Computed values

According to HSE06@PBE, the (10-10) surface of LiBaBi (space group P-62m) (14.5 Å film) has an ionization energy of 2.94 eV.

According to PBE+D3(BJ), a (010)-oriented surface of Ga$_3$As$_2$Sb (space group Imm2, #44) (12.5-Å-thick slab) has an electron affinity of 4.03 eV.

According to DFT-LDA, BaFe$_2$S$_4$ (space group I4/m, #87) has a volume of 18.7 Å³ per atom.

At the DFT (PBE) level, a (11-20)-oriented surface of AgBiAsI (space group P3m1, #156) (6.4-Å-thick slab) shows a mean distance to the nearest neighbour of 2.749 Å, a distance between the film's outermost nuclei of 4.669 Å and a shortest distance between two atoms of 2.612 Å.

At the DFT (PBE) level, a (11-20)-oriented surface of VSe (vanadium monoselenide) (space group P6$_3$/mmc, #194) (7.3-Å-thick slab) (remark: not the ground state; doubtful) shows a surface energy of 0.71 J/m².

At the DFT (r2SCAN) level, a (0001)-oriented surface of Ni3Ti-type HfPd$_3$ (11.6-Å-thick slab) shows a work function of 4.93 eV.

At the DFT (PBEsol) level, neutral interstitial B in B1 hafnium nitride (54-atom host supercell, Hf-rich regime) (remark: doubtful) shows a formation energy of 4.01 eV.

According to DFT (PBE), a neutral Zn-on-P antisite defect in Mg$_2$ZnPAs (space group P3m1, #156) (30-atom host supercell) has a mean outward shift of the defect site's first shell of neighbours of 0.008 Å and a largest shift of a host atom of 0.387 Å.

At the SevenNet-l3i5 (machine-learned potential) level, Sn$_2$Ge$_2$S$_5$Se$_3$ (space group Cm, #8) shows a bulk modulus of 36 GPa.

At the DFT (PBE) level, a (100)-oriented surface of Sc$_4$InN$_5$ (space group C2/m, #12) (18.4-Å-thick slab) shows a work function of 3.42 eV.

At the DFT (PBE) level, a neutral O vacancy (next to 1 Ti) in BaTiO3 (space group Amm2) (30-atom cell) (remark: doubtful: the moment doesn't fit the electron count, so bands are partly filled on this k-mesh) shows a calculated widest gap near the Fermi level of 2.108 eV and a calculated gap between filled and empty levels of 0.000 eV. When undoped BaTiO3 (tetragonal, P4mm) is measured, the band gap is 3.3 eV.

According to HSE06@PBE, an atomically thin sheet of 3R-tungsten disulfide (space group R3m, #160) (4 ML) has a calculated band gap of 1.51 eV. Measurements on WS2 (R3m) find an optical gap of 2.0 eV (nanostructure, 1 layer, 295 K, photoluminescence).